formula, space group, case, theory, remark, result, observed
PdCuAg₅Au, Fmm2, -, r2SCAN, -, enthalpy of mixing ΔH_mix from the I4/mmm end members PdCuAu₆ and PdCuAg₆ -19.48 meV per atom, -
Pd₂AuTe₆, P3̄1m, -, PET-OMAD-S (machine-learned potential), without LO-TO splitting, highest optical phonon frequency at Γ 176 cm-1, -
YNiCuSi₂, I4̄m2, "neutral silicon-site vacancy, supercell size: 25 atoms, reference: pure elements", mBEEF, doubtful: it includes the strain energy of another functional's geometry, defect formation enthalpy ΔH_f 2.67 eV, -
Zr₈C₄O₃, C2/m, "neutral oxygen-site vacancy (site 1 of 2), supercell size: 30 atoms, reference: pure elements", HSE06, doubtful: it includes the strain energy of another functional's geometry, defect formation enthalpy ΔH_f 4.84 eV, -
TaWMoSi₆, I4mm, "(110)-oriented surface, t_film = 9.1 Å", PBEsol, doubtful, DOS near E_F (about ±0.2 eV) 0.519 states/eV per atom, -
Cr2Pd6Ni, Fmmm, -, HSE06, not the ground state, calculated energy band gap 0.00 eV, -
TaAlN₂, P3m1, "(112̄0)-oriented surface, t_film = 9.3 Å", r2SCAN, -, E_vac − E_VBM 3.40 eV, -
ilmenite-type calcium metastannate, -, -, HSEsol, -, calculated largest gap near E_F 4.691 eV; calculated HOMO-LUMO gap 4.691 eV, "band gap = 4.4 eV (powder, optical absorption)"
manganese tetraboride, -, "(010)-oriented film, approx. thickness 11 Å, Ga instead of the outermost B", HSE06, -, calculated energy band gap 0.00 eV, -
MgZn₄, C2/m, "indium incorporated on the zinc sublattice (site 1 of 2), on 1 of 24 sublattice sites", LDA, doubtful: it includes the strain energy of another functional's geometry, substitution energy 0.15 eV, -
Sn₃Si₅C₃Ge₅, Pm, -, HSE06, -, DOS near E_F (about ±0.4 eV) 0.053 states/eV per atom, -
CaRh₃O₄, Pm3̄n, "neutral rhodium-site vacancy, simulation box of 32 atoms", r2SCAN, "doubtful: the average over energy may be far from the value at the Fermi level itself, and can even change the other way", DOS near E_F (about ±0.4 eV) 0.746 states/eV per atom, -